{"compound": "ordered Cs0.5Rb0.5Te", "space_group": "Pmc21, No. 26", "method": "DFT-HSE06", "calculated Eg [eV]": 1.74}
{"compound": "B2 nickel monoaluminide", "space_group": "Pm-3m, No. 221", "system": "+3% shear deformation between [110] and [001]", "measured": "unstrained NiAl (CsCl structure, Pm-3m): band gap 0 eV (metallic, no gap)", "method": "LAK", "calculated Eg [eV]": 0.00}
{"compound": "hafnia", "space_group": "Pca21, No. 29", "system": "-3% [001] uniaxial strain", "measured": "unstrained HfO2 (phase not stated): band gap 5.9 eV", "method": "evGW0@r²SCAN", "calculated Eg [eV]": 6.46}
{"compound": "Na8SF6", "space_group": "R-3, No. 148", "system": "using the Ag8SF6 cell parameters", "method": "B3LYP+SOC", "calculated Eg [eV]": 3.97}
{"compound": "CaAl2Ga4", "space_group": "I4/mmm", "method": "DFT-HSE06", "calculated Eg [eV]": 0.00}
{"compound": "CaCoSn", "space_group": "P4/nmm, No. 129", "method": "DFT-HSE06", "calculated Eg [eV]": 0.00}
{"compound": "ordered Ga0.4Al0.6As0.6Sb0.4", "space_group": "Imm2, No. 44", "system": "-1.5% equibiaxial strain in (001)", "method": "DFT-HSE06", "calculated Eg [eV]": 1.44}
{"compound": "MgAg2SnSe4", "space_group": "P-42m, No. 111", "method": "DFT-PBEsol", "calculated Eg [eV]": 0.00}
{"compound": "ordered Mg0.4Hg0.6S0.8Te0.2", "space_group": "R3m, No. 160", "method": "DFT-HSE06", "calculated Eg [eV]": 0.44}
{"compound": "ScSbO4", "space_group": "P2/c", "method": "DFT-r2SCAN", "calculated Eg [eV]": 3.66}
{"compound": "Be2V", "space_group": "P63/mmc", "system": "on the lattice of Be2Mo", "method": "DFT-HSE06", "calculated Eg [eV]": 0.00}
{"compound": "CuPt-ordered In0.5Al0.5P", "space_group": "R3m, No. 160", "system": "-3% equibiaxial strain in (0001), other strain components zero", "measured": "In0.5Al0.5P (alloy, F-43m): smallest direct gap 2.61 eV (film, 6e+17 carriers per cm³, p-type cladding layer in laser structure, photoreflectance)", "method": "DSH", "calculated Eg [eV]": 1.83}
{"compound": "Hf2Ge", "space_group": "I4/mcm, No. 140", "system": "-3% equibiaxial strain in (001)", "measured": "unstrained Hf2Ge (I4/mcm): band gap 0 eV (metallic, no gap)", "method": "MN15-L", "calculated Eg [eV]": 0.00}
{"compound": "Tl4H3F", "space_group": "I4/mmm", "system": "on the lattice of K4H3F", "method": "DFT-HSE06", "calculated Eg [eV]": 0.00}
{"compound": "Hf2PdSi2", "space_group": "Immm, No. 71", "system": "P = 3 GPa", "method": "DFT-PBEsol", "calculated Eg [eV]": 0.00}
{"compound": "CoNiB", "space_group": "Fmmm, No. 69", "method": "PBEsol+DMFT", "calculated Eg [eV]": 0.00}